With PBEsol, we obtain for Mn2Fe3Pt2Ni3 (P4mm, no. 99) (remark: not the ground state) a compression modulus of 177 GPa.
With PBEsol+DMFT, we obtain for Fe6Al2B (P-62m, no. 189) a largest screened d-shell local moment in the paramagnetic phase of 1.554 μ_B and a maximum instantaneous local moment of a d shell of 2.172 μ_B.
With HSE06, we obtain for a sulfur dopant on an oxygen site (site 3 of 4) in hexagonal YGaO3 (P6_3cm, no. 185) (1 in 18) a unit-cell parameter a of 6.189 Å, a lattice parameter c of 11.61 Å, a mean dopant–nearest-neighbour distance of 2.197 Å and a change in average atomic volume of 4.556 %.
With r2SCAN, we obtain for VW8(100) (I4/mmm, no. 139) (18.8 Å film) an electron work function of 4.19 eV.
With PBEsol, we obtain for Nb substituting for Ta in TaNi6Zn (P4/mmm) (1 in 4) a density of states within about 0.4 eV of the Fermi energy of 0.840 states/eV per atom.
Calculations on YTi2Ga2 (I4/mmm, no. 139) with HISS yield a calculated energy band gap of 0.00 eV.
Calculations on a sheet of NbMo2SSe5 (Cm) (1 layer) with rVV10 (remark: doubtful) yield an electron work function of 5.56 eV.
Calculations on a bismuth dopant on a germanium site in CaB2GeO6 (R-3, no. 148) (1 in 4) with optB86b-vdW yield a total magnetic moment per cell of 0.999 μ_B and a maximum local spin moment of 0.181 μ_B.
With PBEsol, we obtain for Mn substituting for Ag in LaAgO (P4/nmm) (1 in 8) a substitution energy E_sub of 1.81 eV.
With MS-PBEl, we obtain for a neutral vacancy on the tin sublattice (next to 3 Mg and 6 Yb) in YbMgSn (P31m, no. 157) (27-atom cell) (remark: 4f levels left out) a calculated occupied-unoccupied gap of 0.000 eV.
With optB86b-vdW, we obtain for Ti2Ni3Cu (P-3m1, no. 164) a density of states within about 0.2 eV of the Fermi energy of 0.882 states/eV per atom.
With WC, we obtain for Li2AgAsSe3S (Cm, no. 8) (remark: doubtful: it includes the strain energy of another functional's geometry) an energy relative to the composition-weighted average of Li2AgAsS4 and Li2AgAsSe4 in their I-42m forms of -1.260 meV/atom.
With vdW-DF2, we obtain for a tantalum dopant on a tungsten site (12-fold site) in TiW (R3, no. 146) (1 in 16) (remark: doubtful: it includes the strain energy of another functional's geometry) a substitution energy E_sub of 0.10 eV.
Calculations on YSc2Al (P4mm, no. 99) with r2SCAN yield a cell volume per atom of 24.4 Å3/atom.
With MS1, we obtain for D03 Fe3Ge a density of states within about 0.4 eV of the Fermi energy of 0.855 states/eV per atom, a spin polarization near the Fermi level of -25.13 % and a maximum local spin moment of 2.454 μ_B. In the lab, Fe3Ge (Pm-3m) shows an ordered moment of 2.2 μB (for Fe, magnetization and Mossbauer spectroscopy).
With PBEsol, we obtain for a neutral vacancy on the silicon sublattice (site 2 of 4) in ordered Sn0.0625Ge0.6875Si0.25 (P1, no. 1) (32-atom cell) an average outward movement of the atoms coordinating the defect site of -0.250 Å and a maximum change in position of a host atom of 0.377 Å.
Calculations on Ba2RuO2Se2 (C2/m, no. 12) with PBEsol yield a compression modulus of 57 GPa.
Calculations on Nb4NiInC2 (P-6m2, no. 187) with PBEsol yield a C33 of 313.2 GPa, a C44 of 64.28 GPa, a Poisson's ratio (Voigt–Reuss–Hill average) of 0.319, a polycrystalline P-wave velocity of 6.087 km s⁻¹, a shear sound speed (polycrystalline) of 3.136 km s⁻¹ and a Debye characteristic temperature from elastic data of 431.1 K.
Calculations on HfTiSi(10-10) (P-62m, no. 189) (6.0 Å film) with HSE06 yield a density of states within about 0.2 eV of the Fermi energy of 0.864 states/eV per atom.
Calculations on a neutral vacancy on the sulfur sublattice (site 1 of 3) in a sheet of ordered PtS1.5Se0.5 (36-atom cell) with HSEsol (remark: doubtful) yield an electron affinity χ of 4.83 eV.
Calculations on the (100) surface of Sr2AlBiO6 (I4/m) (11.1 Å film) with HSE06 yield a calculated energy band gap of 1.58 eV.
With LDA, we obtain for a sheet of ZrTeS4 (P2/m, no. 10) (1 layer) a cleaving energy of 0.26 J/m2.
With r2SCAN50, we obtain for an iron dopant on a gallium site (next to 1 As and 3 Sb) in ordered GaAs0.5Sb0.5 (Pmn2_1, no. 31) (1 in 16) (remark: doubtful: the run may have ended in a false, metastable or unconverged electronic or spin state) a calculated largest energy gap near the Fermi level of 2.082 eV, a calculated occupied-unoccupied gap of 2.082 eV, a total magnetic moment per cell of 1 μ_B and a maximum local spin moment of 2.687 μ_B. Measurements on undoped GaAs0.5Sb0.5 (alloy, F-43m) find a band gap of 0.81 eV.
Calculations on MnFe2Ni2(0001) (R-3m, no. 166) (12.0 Å film) with BEEF-vdW yield an electron work function of 4.77 eV.
With HSE06, we obtain for CaAuInGa(110) (C2/m, no. 12) (8.2 Å film) (remark: doubtful) a density of states within about 0.2 eV of the Fermi energy of 0.359 states/eV per atom.
With r2SCAN, we obtain for a beryllium dopant on a manganese site in CrB-type manganese monoboride (1 in 12) a unit-cell parameter a of 2.977 Å, a b lattice parameter of 7.580 Å, a lattice parameter c of 2.933 Å, a mean distance between the dopant and its 7 nearest neighbours of 2.195 Å and a change in average atomic volume of -0.823 %.
Calculations on LaSc2Al2 (P4/mbm, no. 127) with PBEsol yield a C33 of 129.3 GPa, a C44 of 54.26 GPa, a Poisson's ratio (Voigt–Reuss–Hill average) of 0.218, a polycrystalline P-wave velocity of 5.513 km s⁻¹, a shear sound speed (polycrystalline) of 3.309 km s⁻¹ and a Debye characteristic temperature from elastic data of 387.4 K.
Calculations on Fe2Al(001) (I4_1/amd, no. 141) (11.2 Å film) with PBEsol yield a density of states within about 0.2 eV of the Fermi energy of 0.801 states/eV per atom, a spin polarization near the Fermi level of -47.66 % and a maximum local spin moment of 2.299 μ_B.
With optB88-vdW, we obtain for Pd5Te (C2/m, no. 12) (remark: doubtful: it includes the strain energy of another functional's geometry) an enthalpy of formation of -0.13 eV per atom.
With WC, we obtain for Rh3Si (I4/mcm, no. 140) a density of states within about 0.4 eV of the Fermi energy of 0.881 states/eV per atom.
With revTPSS, we obtain for a neutral native tellurium interstitial in CaMo6Te6 (P-6, no. 174) (26-atom cell) (remark: doubtful: the moment doesn't fit the electron count, so bands are partly filled on this k-mesh) a total magnetic moment per cell of 1.331 μ_B and a maximum local spin moment of 0.419 μ_B.
With PBEsol, we obtain for the (0001) surface of Fe2Ir3 (R-3m) (10.6 Å film) a magnetic moment of 0.94 μB/atom.